First-principles data

crystal & symmetry & system & functional & remark & result & experimental value \\
\hline
rhombohedral Li$_2$SbNbO$_6$ & R-3 & +2% strain along the [11-20] axis, no transverse cell relaxation & GGA-PBEsol & - & strain energy 3.480 meV/atom; longitudinal stress in uniaxial tension (+) or compression (−) 5.254 GPa & - \\
cubic SnSrTi$_2$O$_6$ & Fm-3m & - & SevenNet-0 (machine-learned potential) & - & frequency of the lowest Γ-point optical mode (negative values denote imaginary frequencies) -191.8 1/cm & - \\
cubic Co$_2$NiSn & F-43m & - & PW91 & - & calculated band gap E$_g$ 0.00 eV & - \\
rutile nickel(II) fluoride & P4$_2$/mnm & - & GGA-PBE & doubtful & cell volume per atom 11.2 Å^3/atom & volume 11.11 Å³/atom (diffraction) \\